With TM, we obtain for Al2InPAs2 (I-4m2) a volume per atom of 23.4 Å³/atom. With r²SCAN, we obtain for MoTa5Ti2 (I4/mmm) a volume per atom of 17.4 Å³/atom. With GGA-PBEsol, we obtain for NbZr2HfN4 (P3m1) a volume per atom of 11.3 Å³/atom. Calculations on AlGaS3 (Cc) with PET-OMAD-S (machine-learned potential) yield a volume per atom of 21.3 Å³/atom. With MS0, we obtain for PdRuP (F-43m) a volume per atom of 14.1 Å³/atom. With SCAN+rVV10, we obtain for Sn4PbS5 (R-3m) a volume per atom of 24.6 Å³/atom. Calculations on Mg4SnGeO8 (F-43m) with MACE-MPA-0 (machine-learned potential) yield a volume per atom of 11.1 Å³/atom. Calculations on Cu2ZnBr4 (P-42m) with HSE yield a volume per atom of 26.4 Å³/atom. Calculations on CuGeAsS (R3m) with PET-MAD-S 1.6 (machine-learned potential) yield a volume per atom of 20.2 Å³/atom. With WC, we obtain for wurtzite CdO (P63mc) (started as wurtzite) a volume per atom of 16.1 Å³/atom. In the lab, CdO (Fm-3m) shows a volume of 12.94 Å³/atom (diffraction). With PET-OMAD-S (machine-learned potential), we obtain for Pd2Mo (I4/mmm) a volume per atom of 14.8 Å³/atom. With BEEF-vdW, we obtain for PbSn2Si (P3m1) (pressure: 1.5 GPa) a volume per atom of 33.3 Å³/atom. With OFR2, we obtain for NbO-type tungsten mononitride a volume per atom of 11.5 Å³/atom. When WN (P-6m2) is measured, the volume is 10.23 Å³/atom (diffraction). With BEEF-vdW, we obtain for InSc2YN (P4/mmm) a volume per atom of 19.5 Å³/atom. With GGA-PBEsol, we obtain for Mo2Si3C5 (R3m) a volume per atom of 11.2 Å³/atom. Calculations on SnHf2Sb3 (P-4m2) (under biaxial strain of +0.75% in the (100) plane) with N12 yield a volume per atom of 22.7 Å³/atom.